Computed values

r²SCAN run on VN (No. 109) finished: B_0 = 357 GPa [measured: VN (Fm-3m): bulk modulus 268 GPa (single crystal, film, Voigt-Reuss-Hill average of measured single-crystal elastic constants)]
r²SCAN run on Be₃CuNi₂ (No. 191) finished: B_0 = 156 GPa
r²SCAN run on WEuON₂ (No. 123) finished: B_0 = 246 GPa
r²SCAN run on Be₂IrRh (No. 139) finished: B_0 = 247 GPa
r²SCAN run on InNiLu (No. 189) finished: B_0 = 100 GPa
r²SCAN run on half-Heusler LiZnAs (F-43m) finished: B_0 = 63 GPa
PBE run on AlAu₄ (No. 87) finished: B_0 = 126 GPa
r2SCAN+rVV10 run on Zn₂LiCsBr₆ (No. 1) finished: B_0 = 16 GPa
r2SCAN+rVV10 run on CsCd4Sb3 (P4/mmm) finished: B_0 = 27 GPa
r²SCAN run on Mn₂Sc (No. 40) finished: B_0 = 65 GPa
r²SCAN run on Mg2ScO2(BO3) (P2/m) finished: B_0 = 159 GPa
r2SCAN+rVV10 run on RbScC₂O₆ (No. 166) finished: B_0 = 57 GPa
r²SCAN run on BeCo₂Ge₂ (No. 62) finished: B_0 = 178 GPa
r²SCAN run on GaB₂AsO₆ (No. 5) finished: B_0 = 34 GPa
r²SCAN run on Au₂YLiAs₂ (No. 164), non-spin-polarized finished: B_0 = 58 GPa
r2SCAN+rVV10 run on HgSi₂O₄Cl₂ (No. 166) finished: B_0 = 31 GPa
r²SCAN run on Sc4ReRu6As6 (Im-3m) finished: B_0 = 191 GPa
r²SCAN run on Rh₄Ru₂Ti₂B (No. 44) finished: B_0 = 259 GPa
r2SCAN+rVV10 run on Hg₃Tl₄O₄ (No. 10) finished: B_0 = 28 GPa
PBE run on Ho₂O₃ (No. 12) finished: B_0 = 149 GPa [measured: Ho2O3 (Ia-3): bulk modulus 134 GPa (293 K)]
PBE run on TiCuAl (Cmcm), no spin finished: B_0 = 127 GPa
r²SCAN run on BiAgEu (No. 186) finished: B_0 = 46 GPa
r2SCAN+rVV10 run on AuBa₂N (No. 227) finished: B_0 = 46 GPa
r²SCAN run on CoFeO₄H₂ (No. 2) finished: B_0 = 183 GPa